DFT results

Q: What does PBEsol give for MgTiCl6 [R-3]?
A: The crystal density is 2.679 g/cc, the mean nearest-neighbor separation is 2.356 Å, the a-axis lattice constant is 6.089 Å, the unit cell dimension c is 16.50 Å and the average Cl-site bond length (2 nearest neighbors) is 2.419 Å.

Task: estimate the r²SCAN result for Sc3Hf2TaCo6 [Cmmm].
Answer: crystal density 9.153 g/cc, mean nearest-neighbor separation 2.670 Å, a-axis lattice constant 4.435 Å, cell length b 13.31 Å, unit cell dimension c 6.308 Å and average Co-site bond length (12 nearest neighbors) 2.844 Å

Q: What does r2SCAN+D3(BJ) give for AlPbTe3 [P-31m]?
A: The crystal density is 6.514 g/cc, the mean nearest-neighbor separation is 2.829 Å, the a-axis lattice constant is 7.403 Å, the unit cell dimension c is 6.627 Å and the average Pb-site bond length (4 nearest neighbors) is 3.055 Å.

Task: estimate the r²SCAN result for Ca4PbBi2O2 [Pmm2].
Answer: crystal density 6.017 g/cc, mean nearest-neighbor separation 2.574 Å, a-axis lattice constant 4.680 Å, cell length b 4.967 Å, unit cell dimension c 9.706 Å and average Pb-site bond length (2 nearest neighbors) 2.523 Å

Q: What does PBEsol give for HgN2 [C2/m] (under 2 GPa pressure)?
A: The crystal density is 6.865 g/cc, the mean nearest-neighbor separation is 1.736 Å, the shortest Hg–neighbor distance in the first coordination shell is 2.999 Å, the largest Hg–ligand distance in the first coordination shell is 3.342 Å and the ΔV/V0 is -27.89 %.

Q: What does r²SCAN give for RuPt3 [Pm-3m]?
A: The crystal density is 19.16 g/cc, the mean nearest-neighbor separation is 2.760 Å, the a-axis lattice constant is 3.904 Å and the average Pt-site bond length (12 nearest neighbors) is 2.760 Å.

Task: estimate the PBEsol result for NaHF2 (sodium hydrogen difluoride) [R-3m].
Answer: crystal density 2.128 g/cc, mean nearest-neighbor separation 1.438 Å, a-axis lattice constant 3.488 Å, unit cell dimension c 13.78 Å and average Na-site bond length (6 nearest neighbors) 2.320 Å
Measurements on it find a density of 2.14 g/cm³ and a = 3.468, c = 13.76 Å (CsCl2I type, 298 K).

Task: estimate the r²SCAN result for CsKNa2Hg4P4 [I4mm].
Answer: crystal density 5.828 g/cc, mean nearest-neighbor separation 2.930 Å, a-axis lattice constant 6.296 Å and average Hg-site bond length (4 nearest neighbors) 2.764 Å

Q: What does PBEsol give for Fe11Si [Cmmm] (spin polarisation off)?
A: The crystal density is 8.907 g/cc and the mean nearest-neighbor separation is 2.370 Å.

Q: What does HSE06 give for LiGaSnSe4 [Aem2]?
A: The crystal density is 4.524 g/cc, the mean nearest-neighbor separation is 2.429 Å, the a-axis lattice constant is 8.380 Å, the cell length b is 8.045 Å and the unit cell dimension c is 11.13 Å.

Q: What does r²SCAN give for Ti2TaMo5 [P4/mmm]?
A: The crystal density is 9.870 g/cc, the mean nearest-neighbor separation is 2.742 Å, the a-axis lattice constant is 6.335 Å and the unit cell dimension c is 6.342 Å.

Task: estimate the r²SCAN result for Li4Ag3 [I4/mmm].
Answer: crystal density 5.313 g/cc, mean nearest-neighbor separation 2.708 Å, a-axis lattice constant 3.182 Å, unit cell dimension c 21.69 Å and mean first-shell distance at the Li site 2.843 Å

Q: What does PBEsol give for Ti2HfC [P63/mmc]?
A: The crystal density is 7.975 g/cc, the mean nearest-neighbor separation is 2.337 Å, the a-axis lattice constant is 3.034 Å, the unit cell dimension c is 14.95 Å and the average Hf-site bond length (12 nearest neighbors) is 3.073 Å.

Task: estimate the HSE06 result for Pb5HgSeTe5 [P3m1].
Answer: crystal density 8.164 g/cc, mean nearest-neighbor separation 3.071 Å, a-axis lattice constant 4.530 Å, unit cell dimension c 22.36 Å and average Hg-site bond length (6 nearest neighbors) 3.069 Å

Task: estimate the r²SCAN result for La4Zn2In [R-3m].
Answer: crystal density 6.375 g/cc, mean nearest-neighbor separation 3.165 Å, a-axis lattice constant 5.310 Å, unit cell dimension c 25.64 Å and average In-site bond length (14 nearest neighbors) 3.488 Å

Q: What does PBEsol give for CrRh4CuAl2 [P4/mmm]?
A: The crystal density is 9.279 g/cc, the mean nearest-neighbor separation is 2.562 Å, the a-axis lattice constant is 4.171 Å, the unit cell dimension c is 5.977 Å and the average Cu-site bond length (8 nearest neighbors) is 2.572 Å.

Q: What does PBEsol give for MgSnO3 (magnesium metastannate) [R32]?
A: The crystal density is 5.607 g/cc, the mean nearest-neighbor separation is 2.046 Å, the a-axis lattice constant is 5.256 Å, the unit cell dimension c is 14.19 Å and the average Mg-site bond length (6 nearest neighbors) is 2.119 Å.

Task: estimate the r²SCAN result for Ag2CdSnSe2Te2 [C2].
Answer: crystal density 5.790 g/cc, mean nearest-neighbor separation 2.658 Å, a-axis lattice constant 14.08 Å, cell length b 6.241 Å, unit cell dimension c 6.217 Å and β (conventional cell) 115.5 deg

Q: What does r²SCAN give for Cd2GeSe4 [Aem2]?
A: The crystal density is 5.329 g/cc, the mean nearest-neighbor separation is 2.467 Å, the a-axis lattice constant is 8.125 Å, the cell length b is 7.994 Å and the unit cell dimension c is 11.77 Å.

Q: What does r²SCAN give for Al3Mo2Cu [P4/mmm]?
A: The crystal density is 6.294 g/cc, the mean nearest-neighbor separation is 2.632 Å, the a-axis lattice constant is 3.282 Å, the unit cell dimension c is 8.240 Å and the average Al-site bond length (14 nearest neighbors) is 2.872 Å.

Q: What does r²SCAN give for SrCaPt6In4 [P6/mmm]?
A: The crystal density is 11.79 g/cc, the mean nearest-neighbor separation is 2.815 Å, the a-axis lattice constant is 5.782 Å, the unit cell dimension c is 8.553 Å and the average In-site bond length (6 nearest neighbors) is 2.713 Å.

Q: What does r²SCAN give for Rb2Cu6SnGe [R3m]?
A: The crystal density is 5.670 g/cc, the mean nearest-neighbor separation is 2.595 Å, the a-axis lattice constant is 6.553 Å, the unit cell dimension c is 17.57 Å and the mean first-shell distance at the Cu site is 2.506 Å.

Task: estimate the HSE06 result for InAl2P2As [P3m1].
Answer: crystal density 3.697 g/cc, mean nearest-neighbor separation 2.433 Å, a-axis lattice constant 3.998 Å, unit cell dimension c 19.83 Å and average In-site bond length (4 nearest neighbors) 2.549 Å

Task: estimate the PBEsol result for LaAlH6 [R-3m].
Answer: crystal density 3.936 g/cc, mean nearest-neighbor separation 1.809 Å, a-axis lattice constant 4.526 Å, unit cell dimension c 12.27 Å and average Al-site bond length (6 nearest neighbors) 1.711 Å
In the lab, it shows a = 6.514, c = 6.327 Å (synchrotron powder XRD).

Task: estimate the r²SCAN result for Fe4CoRh [F-43m].
Answer: crystal density 8.510 g/cc, mean nearest-neighbor separation 2.503 Å, a-axis lattice constant 6.699 Å and average Fe-site bond length (6 nearest neighbors) 2.369 Å

Task: estimate the r²SCAN result for Ti3Nb2V2 [C2/m].
Answer: crystal density 6.288 g/cc, mean nearest-neighbor separation 2.628 Å, a-axis lattice constant 9.979 Å, cell length b 3.221 Å, unit cell dimension c 7.224 Å and β (conventional cell) 101.2 deg

Q: What does r²SCAN give for Pt5Si2 [C2/c]?
A: The crystal density is 16.15 g/cc, the mean nearest-neighbor separation is 2.402 Å, the a-axis lattice constant is 13.38 Å, the cell length b is 6.071 Å, the unit cell dimension c is 5.390 Å and the β (conventional cell) is 104.4 deg.

Task: estimate the PBEsol result for Zr2Hf4TaMoGe4 [I4mm].
Answer: crystal density 11.11 g/cc, mean nearest-neighbor separation 2.693 Å, a-axis lattice constant 5.404 Å, unit cell dimension c 14.98 Å and average Hf-site bond length (8 nearest neighbors) 2.758 Å

Task: estimate the r²SCAN result for HfIrNiSi2 [Cccm].
Answer: crystal density 11.23 g/cc, mean nearest-neighbor separation 2.401 Å, a-axis lattice constant 5.334 Å, cell length b 9.766 Å, unit cell dimension c 5.511 Å and average Ir-site bond length (4 nearest neighbors) 2.366 Å

Q: What does HSE06 give for K2Cu2STe [Amm2]?
A: The crystal density is 3.126 g/cc, the mean nearest-neighbor separation is 2.603 Å, the a-axis lattice constant is 5.091 Å, the cell length b is 5.042 Å, the unit cell dimension c is 15.11 Å and the average K-site bond length (9 nearest neighbors) is 3.587 Å.

Q: What does r²SCAN give for Nb3As2 [P4/m]?
A: The crystal density is 8.253 g/cc, the mean nearest-neighbor separation is 2.616 Å, the a-axis lattice constant is 9.949 Å, the unit cell dimension c is 3.485 Å and the mean first-shell distance at the Nb site is 2.765 Å.

Q: What does r²SCAN give for HfPd6Ag [Cmmm] (Cmmm configuration)?
A: The crystal density is 12.24 g/cc, the mean nearest-neighbor separation is 2.774 Å, the a-axis lattice constant is 5.626 Å, the cell length b is 16.83 Å and the unit cell dimension c is 7.954 Å.